PBEsol run on TiS (space group P63/mmc), +0.8% uniaxial strain along [0001] finished: mean transverse normal strain = -0.266 %
RPBE run on Pr₃InN (space group Pm3̄m) finished: D(E) averaged from about 0.2 eV below to about 0.2 eV above EF = 4.031 states/eV per atom, spin polarization ratio near the Fermi energy = 89.16 %, maximum local spin moment = 2.573 Bohr magnetons
WC run on ordered Ge₀.₂₅Si₀.₇₅O₂ (space group C2/m) finished: harmonic mean of the directional hole effective masses = 1.270 mₑ
PBEsol run on ordered Ga₀.₅In₀.₅YN₂ (space group P4/mmm) (remark: doubtful) finished: D(E) averaged from about 0.2 eV below to about 0.2 eV above EF = 0.068 states/eV per atom
PBEsol run on Ta2WMo2C5 (space group P3m1), +3% biaxial strain in the (0001) plane finished: V/N = 11.2 A^3/atom
LDA run on In3GaSe3S (space group P3m1), -0.5% biaxial strain in the (0001) plane (remark: doubtful: the gap is so narrow that the bands may be inverted) finished: harmonic mean of the directional hole effective masses = 0.108 mₑ
PET-OMat-S (machine-learned potential) run on GaGeSbTe₄ (space group I4̄m2) finished: wavenumber of the lowest-lying optical phonon at the Brillouin zone centre (negative if imaginary) = -77.16 cm^-1
PBE run on Co (space group Fm-3m) finished: V/N = 10.9 A^3/atom; vs measured: volume = 11.13 Å³/atom (diffraction)
LDA run on Al2Cu (space group P-3m1), +4.5% biaxial strain in the (11-20) plane, other dimensions held finished: D(E) averaged from about 0.2 eV below to about 0.2 eV above EF = 0.265 states/eV per atom, mean magnitude of the group velocity on the Fermi surface = 10.40 10⁵ m/s
PBE run on GeTiO₄ (space group I4₁md) finished: V/N = 10.3 A^3/atom
MEAM (force field) run on L11 NiCu (space group R-3m), +3% uniaxial strain along [0001] finished: strain-induced change in total energy = 8.155 meV per atom, uniaxial stress (+ tensile, − compressive) = 7.595 GPa
PBE run on ordered Mg₀.₂₅Cd₀.₅Zn₀.₁₂₅Hg₀.₁₂₅Te (space group Imm2), (001) biaxial strain, ε∥ = +2%, ε⊥ = 0 finished: strain-induced change in total energy = 6.380 meV per atom, mean biaxial stress (tension positive) = 1.400 GPa
PBEsol run on Cd3Zn3SSe5 (space group P3m1) finished: me* = 0.08 mₑ
PBE run on In2GaAlO6 (space group P-6m2), +4.5% shear strain between [0001] and [11-20] finished: calculated Eg (direct) = 1.879 eV
PBEsol run on Ag₃In₄ (space group I4/mmm) finished: V/N = 21.3 A^3/atom
PBE run on InS, freestanding sheet finished: EA = 4.66 eV